Simulation summary

Compound; Symmetry; Functional; Bulk modulus [GPa]; measured
defect chalcopyrite CdAl2S4; I-4; r²SCAN+rVV10; 46; bulk modulus 44.6 GPa (powder, high-pressure X-ray diffraction)
Sn3LiNaO7; No. 2; r²SCAN+rVV10; 61; -
Ba4Mn3PoP8O32; No. 12; r²SCAN+U; 69; -
AlAuSr; No. 187; r²SCAN; 52; -
Ti2BC; No. 63; r²SCAN; 226; -
Cu3Ge2Nb2O12; Pn-3; r²SCAN+U; 237; -
Sc2Te3 (scandium sesquitelluride); No. 12; r²SCAN+rVV10; 46; -
SnBaTe2; No. 166; r²SCAN+rVV10; 38; -
Al2BiS4; No. 126; r²SCAN; 25; -
GaNiCo3Fe2Si; No. 31; r²SCAN; 198; -
ScLuC; No. 166; r²SCAN; 83; -
Mg4In4SnTe12; C2; r²SCAN+rVV10; 26; -